First-principles data

According to r2SCAN, at 300 K with vibrations, beta-Sr2SiO4 (space group P21/c) has a mean atomic volume at T = 300 K (r²SCAN, lattice vibrations included) of 14.18 A^3/atom.

According to r2SCAN, at 300 K with vibrations, TaNiGa (space group F-43m) has a mean atomic volume at T = 300 K (r²SCAN, lattice vibrations included) of 15.54 A^3/atom.

At the r2SCAN, at 300 K with vibrations level, NiAs-type manganese selenide shows a mean atomic volume at T = 300 K (r²SCAN, lattice vibrations included) of 20.05 A^3/atom. When MnSe (P63mc) is measured, the volume is 24.70 Å³/atom (diffraction).

According to r2SCAN, at 300 K with vibrations, spinel cadmium thioaluminate (space group Fd-3m) has a mean atomic volume at T = 300 K (r²SCAN, lattice vibrations included) of 19.71 A^3/atom. When CdAl2S4 (I-4) is measured, the volume is 22.82 Å³/atom (diffraction).

At the r2SCAN, at 300 K with vibrations level, CaGa4As4 (space group P-3m1) shows a mean atomic volume at T = 300 K (r²SCAN, lattice vibrations included) of 23.14 A^3/atom.

According to r2SCAN, at 300 K with vibrations, D019 WIr3 (space group P63/mmc) has a mean atomic volume at T = 300 K (r²SCAN, lattice vibrations included) of 14.52 A^3/atom. As measured, it has a volume of 14.35 Å³/atom (diffraction).

According to r2SCAN+rVV10, at 300 K with vibrations, FeSeS (space group Pmn21) has a mean atomic volume at T = 300 K (r²SCAN, lattice vibrations included) of 14.95 A^3/atom.

According to r2SCAN, at 300 K with vibrations, ZnAl2S4 (zinc thioaluminate) (space group I-4) has a mean atomic volume at T = 300 K (r²SCAN, lattice vibrations included) of 21.05 A^3/atom. Experiment gives ZnAl2S4 (Fd-3m) a volume of 17.88 Å³/atom (diffraction).

According to r2SCAN, at 300 K with vibrations, Mn2GaCr3Se8 (space group R-3m) has a mean atomic volume at T = 300 K (r²SCAN, lattice vibrations included) of 21.97 A^3/atom.

According to r2SCAN, at 300 K with vibrations, VMoMn2Si2 (space group P-62m) has a mean atomic volume at T = 300 K (r²SCAN, lattice vibrations included) of 13.26 A^3/atom.

At the r2SCAN, at 300 K with vibrations level, triclinic magnesium pyroborate shows a mean atomic volume at T = 300 K (r²SCAN, lattice vibrations included) of 9.62 A^3/atom. Experiment gives it a volume of 9.57 Å³/atom (diffraction).

At the r2SCAN, at 300 K with vibrations level, MgNi3C (space group Pm-3m) shows a mean atomic volume at T = 300 K (r²SCAN, lattice vibrations included) of 10.96 A^3/atom.